Calculated properties

PET-OMat-S (machine-learned potential) predicts that In₂Cu₂Rh₄BC in I4/mmm (remark: without LO-TO splitting) has a highest phonon wavenumber at q = 0 (without LO–TO splitting) of 683 cm-1. DFT (r2SCAN) predicts that Al₄MgSr in F4̄3m (remark: without LO-TO splitting) has a highest phonon wavenumber at q = 0 (without LO–TO splitting) of 339 cm-1. DFT-PBEsol gives Ru₄MoTi₅ in P4/mmm (remark: without LO-TO splitting) a highest phonon wavenumber at q = 0 (without LO–TO splitting) of 368 cm-1. PET-OMat-S+D3(BJ) (machine-learned potential) predicts that CdZnSe2 in P3m1 (-3.6% biaxial strain in the (0001) plane) (remark: without LO-TO splitting) has a highest phonon wavenumber at q = 0 (without LO–TO splitting) of 221 cm-1. PET-MAD-S 1.6 (machine-learned potential) predicts that CuIn₅Se₆S₂ in R3m (remark: without LO-TO splitting) has a highest phonon wavenumber at q = 0 (without LO–TO splitting) of 303 cm-1. PET-OMat-S (machine-learned potential) gives Nb4Cd3 in I4/mmm (remark: without LO-TO splitting) a highest phonon wavenumber at q = 0 (without LO–TO splitting) of 215 cm-1. SevenNet-0 (machine-learned potential) predicts that Zn₃Sn₃Se₅Te in P3m1 (remark: without LO-TO splitting) has a highest phonon wavenumber at q = 0 (without LO–TO splitting) of 196 cm-1. DFT-PBEsol predicts that InZr₄Lu in Cmmm (remark: without LO-TO splitting) has a highest phonon wavenumber at q = 0 (without LO–TO splitting) of 190 cm-1. DFT-PBEsol gives RbAlP in C2/m (remark: without LO-TO splitting) a highest phonon wavenumber at q = 0 (without LO–TO splitting) of 354 cm-1. DFT-PBEsol gives In₄GeSb₂Se in I4̄2m (remark: without LO-TO splitting) a highest phonon wavenumber at q = 0 (without LO–TO splitting) of 217 cm-1. MACE-MPA-0+D3(BJ) (machine-learned potential) gives Na₂O₈IBr in I4̄m2 (remark: doubtful: it relaxed to a cell whose proportions differ from the given one's by over 8%; without LO-TO splitting) a highest phonon wavenumber at q = 0 (without LO–TO splitting) of 848 cm-1. SevenNet-l3i5 (machine-learned potential) gives Sn₄CuAgNi₂ in P3̄m1 (remark: without LO-TO splitting) a highest phonon wavenumber at q = 0 (without LO–TO splitting) of 220 cm-1. PET-OMat-S (machine-learned potential) predicts that AgRu₄Nb₃ in I4/mmm (remark: without LO-TO splitting) has a highest phonon wavenumber at q = 0 (without LO–TO splitting) of 234 cm-1. MACE-MPA-0 (machine-learned potential) predicts that Ti₅Ge₃C in P6₃/mcm (remark: without LO-TO splitting) has a highest phonon wavenumber at q = 0 (without LO–TO splitting) of 617 cm-1. PET-OMAD-S (machine-learned potential) gives Sn₇C₃ in Cm (remark: without LO-TO splitting) a highest phonon wavenumber at q = 0 (without LO–TO splitting) of 1495 cm-1. PET-OMat-S (machine-learned potential) gives Al₃PdY₄ in Pmm2 (remark: without LO-TO splitting) a highest phonon wavenumber at q = 0 (without LO–TO splitting) of 321 cm-1. r²SCAN+rVV10 predicts that ordered Mg₀.₅Cd₀.₅Cl in C2/m (remark: without LO-TO splitting) has a highest phonon wavenumber at q = 0 (without LO–TO splitting) of 381 cm-1. PET-OMat-S (machine-learned potential) gives Al₃CuRh in I4mm (remark: without LO-TO splitting) a highest phonon wavenumber at q = 0 (without LO–TO splitting) of 385 cm-1. SevenNet-0 (machine-learned potential) gives Ba2Cu3O5 in Immm (remark: without LO-TO splitting) a highest phonon wavenumber at q = 0 (without LO–TO splitting) of 483 cm-1. PET-OMat-S (machine-learned potential) gives Ga₂NiRu₃ in P3̄m1 (remark: without LO-TO splitting) a highest phonon wavenumber at q = 0 (without LO–TO splitting) of 245 cm-1. MACE-MPA-0 (machine-learned potential) gives Ga₂CuIr₂CrV₂ in P4̄m2 (remark: without LO-TO splitting) a highest phonon wavenumber at q = 0 (without LO–TO splitting) of 227 cm-1. SevenNet-0 (machine-learned potential) predicts that Zr6PdBi2 in P-62m (remark: without LO-TO splitting) has a highest phonon wavenumber at q = 0 (without LO–TO splitting) of 180 cm-1. PET-OMat-S (machine-learned potential) gives MoRh4Cu in I422 (remark: without LO-TO splitting) a highest phonon wavenumber at q = 0 (without LO–TO splitting) of 301 cm-1. PET-OMat-S (machine-learned potential) predicts that AlGa₆N₃As₄ in R3m (remark: without LO-TO splitting) has a highest phonon wavenumber at q = 0 (without LO–TO splitting) of 665 cm-1. PET-OMat-S (machine-learned potential) predicts that Al₃CoRh₂ in P4/mmm (remark: without LO-TO splitting) has a highest phonon wavenumber at q = 0 (without LO–TO splitting) of 384 cm-1. MACE-MPA-0 (machine-learned potential) gives CoPtZr₂ in P2₁/m (remark: without LO-TO splitting) a highest phonon wavenumber at q = 0 (without LO–TO splitting) of 194 cm-1. DFT-PBEsol predicts that GaIn₆As₇ in R3 (remark: without LO-TO splitting) has a highest phonon wavenumber at q = 0 (without LO–TO splitting) of 238 cm-1. SevenNet-l3i5 (machine-learned potential) gives ordered BaSi₀.₂₅Ge₀.₇₅ in Cm (remark: without LO-TO splitting) a highest phonon wavenumber at q = 0 (without LO–TO splitting) of 222 cm-1. MACE-MPA-0 (machine-learned potential) predicts that Pt₄WTi₅ in P4/mmm (remark: without LO-TO splitting) has a highest phonon wavenumber at q = 0 (without LO–TO splitting) of 269 cm-1. DFT-PBEsol gives zinc-blende gallium nitride (remark: without LO-TO splitting) a highest phonon wavenumber at q = 0 (without LO–TO splitting) of 537 cm-1. As measured, GaN (F-43m) has a highest zone-centre phonon of 552 cm⁻¹. DFT-PBEsol gives NbRb₃Te₄ in I4̄3m (remark: without LO-TO splitting) a highest phonon wavenumber at q = 0 (without LO–TO splitting) of 250 cm-1. DFT-PBEsol gives Ti₂LaKO₆ in Amm2 (starting from the Amm2 structure) (remark: without LO-TO splitting) a highest phonon wavenumber at q = 0 (without LO–TO splitting) of 737 cm-1.